First-principles data

trigonal Ca2Pd9Sb4 (space group P-3m1), neutral vacant palladium site (next to 3 Ca, 5 Pd and 3 Sb), pure-element reservoirs, 45-atom supercell by optB88-vdW (remark: doubtful: it includes the strain energy of another functional's geometry) → defect formation energy 0.0 eV
orthorhombic TiVO4 (space group Imm2) by DFT-r2SCAN → formation energy -2.9 eV per atom
CaAuBi2 (space group P4/nmm) by DFT-r2SCAN → a 4.697 Å, unit-cell edge length c 9.745 Å
monoclinic Ta6Nb5 (space group C2/m), (100) facet, thickness t = 5.9 Å by r2SCAN+rVV10 (remark: doubtful: it includes the strain energy of another functional's geometry) → E_surf 3.0 J/m2
Co2Ag2Cu, (001)-oriented slab, ~11 Å thick, indexed on the ordered crystal's axes, outermost Ag replaced by In by TM → N(E) within ~0.2 eV of EF 0.842 states/eV per atom, spin polarization near EF -55.13 %, largest local spin magnetic moment μ_spin 1.792 μ_B
cubic MgIrAgIn (space group F-43m), neutral vacant iridium site, pure-element reservoirs, 32-atom supercell by r2SCAN+SOC (remark: doubtful) → defect formation energy 0.1 eV
tetragonal Sr2Zn3As2O2 (space group I4/mmm), (100) facet, thickness t = 4.1 Å by DFT-PBEsol → electron affinity (EA) 2.8 eV
B1 InAs, neutral indium-on-arsenic antisite, indium-rich, 32 atoms/cell by DFT-HSE06 (remark: doubtful: it includes the strain energy of another functional's geometry) → defect formation energy -0.1 eV
orthorhombic Ta5Co (space group Cmmm), (010) facet, thickness t = 13.3 Å by r2SCAN+rVV10 → N(E) within ~0.2 eV of EF 0.960 states/eV per atom
monoclinic ZrO2 (space group C2/m), (010) facet, thickness t = 11.8 Å by r2SCAN+D3(BJ)-ATM → computed lowest direct bandgap 4.296 eV [experiment: bulk ZrO2 (monoclinic, P21/c): smallest direct gap = 5.3 eV (electron energy loss spectroscopy)]
SrAl4O7 (space group C2/c) by r2SCAN+D3(BJ)-ATM → formation energy -3.3 eV per atom
scrutinyite (PbO2), lead-site germanium, site fraction 1/8 by optB88-vdW (remark: doubtful: it includes the strain energy of another functional's geometry) → substitution energy -1.7 eV